Simulation summary

MnAl2HfO6 in R3 by MACE-MPA-0 (machine-learned potential) (remark: not the ground state) → shear modulus (VRH average) 83.69 GPa, Hill Young's modulus E_H 215.9 GPa, elastic modulus C11 346.0 GPa, elastic modulus C12 161.5 GPa, elastic modulus C13 87.40 GPa, elastic modulus C33 233.7 GPa
beta-AgGaO2, -1% (100) biaxial strain by DFT-PBEsol → spectral reflectance at 589 nm 15.28 %, real part of the complex refractive index at 589 nm 2.194, optical extinction coefficient at a wavelength of 589 nm 0.397, real part of the complex refractive index at 193 nm 1.929, optical extinction coefficient at a wavelength of 193 nm 0.696
Ag5Au5Pt2 in Pmmm, uniaxial strain ∥ [010]: +2% by DFT-r2SCAN → longest Au bond length in the first coordination shell 2.948 Å, average transverse strain -0.772 %
VSi in P213 by DFT (LDA) → computed bandgap energy 0.00 eV
C6H17PN2O5 in P-1 by PBEsol+D3(BJ) → CBM effective mass 0.83 m_e
LiO6Ti2Y in R3, +1% uniaxial deformation along [11-20], cell otherwise fixed by DFT-HSE06 (remark: doubtful) → CBM effective mass 2.36 m_e
Cd3Hg3S4Te2 in P3m1 by Stillinger-Weber (force field) → shear modulus (VRH average) 23.79 GPa, Hill Young's modulus E_H 62.20 GPa, elastic modulus C11 82.35 GPa, elastic modulus C12 36.16 GPa, elastic modulus C13 37.74 GPa, elastic modulus C33 98.45 GPa
AuCuNiSn2 in P3m1, constrained to the CuAuAgSn2 lattice by DFT (LDA) → density of states within about 0.2 eV of the Fermi energy 0.384 states/eV per atom
AlMnPb in P4/nmm, constrained to the MnAlGe lattice by TASK → net magnetic moment μ 0.78 μ_B/atom
Nb2PdSe4 in C2/m, constrained to the Nb2PdTe4 lattice by optB86b-vdW → computed bandgap energy 0.00 eV
FeO3Ti in R3c by DFT-r2SCAN → V/N 10.3 Å³ per atom; vs lab value: FeO3Ti (R-3): volume = 10.53 Å³/atom (diffraction)
AgTi2 in I4/mmm, uniaxial strain ∥ [100]: -0.75% by DFT-PBEsol → V/N 16.6 Å³ per atom
C2H4N4 in P21/c by optB88-vdW → computed bandgap energy 5.08 eV
Nb11Mo in Immm by DFT (LDA) → density of states within about 0.4 eV of the Fermi energy 1.334 states/eV per atom
Ag2CdSe3SnTe in Ama2 by PET-OMat-S (machine-learned potential) → ΔH_f -0.28 eV atom⁻¹
BaO2Zn in P3121, uniaxial strain ∥ [0001]: +2% by r2SCANh → computed direct gap E_g,dir 3.639 eV
GaNiPtRh in F-43m, +2.25% (110) biaxial strain, out-of-plane dimension fixed by DFT-HSE06 → computed bandgap energy 0.00 eV
NiSiZr2 in P-1 by DFT-PBEsol → V/N 17.0 Å³ per atom
Ag2Bi3Cu in P3m1 by vdW-DF → computed bandgap energy 0.00 eV
Ga2S4Zn in Fd-3m by DFT-HSE06 → computed direct gap E_g,dir 2.542 eV, hole conductivity effective mass (directional harmonic mean) 0.665 m_e
Ba2CaO9ScTi2 in P-3m1 by mBEEF → ΔH_f -3.28 eV atom⁻¹
Cl4CsK2Tl in P2/m, +1.5% (010) biaxial strain by DFT-r2SCAN → hole conductivity effective mass (directional harmonic mean) 1.914 m_e, median energy of optical transitions 9.454 eV, ΔE vs. the undeformed cell 1.169 meV atom⁻¹, mean in-plane stress σ_∥ (positive = tensile) 0.442 GPa
CHfNbZn in P2/m, constrained to the MgHfNbC lattice by DFT-PBEsol → density of states within about 0.2 eV of the Fermi energy 0.574 states/eV per atom, shear modulus (VRH average) 53.89 GPa, Hill Young's modulus E_H 131.9 GPa, ν_H 0.224, longitudinal wave velocity of the polycrystalline aggregate 4.169 km s⁻¹, polycrystalline transverse sound velocity 2.486 km s⁻¹
Ni2Te in P63/mmc by DFT-HSE06 → density of states within about 0.2 eV of the Fermi energy 0.572 states/eV per atom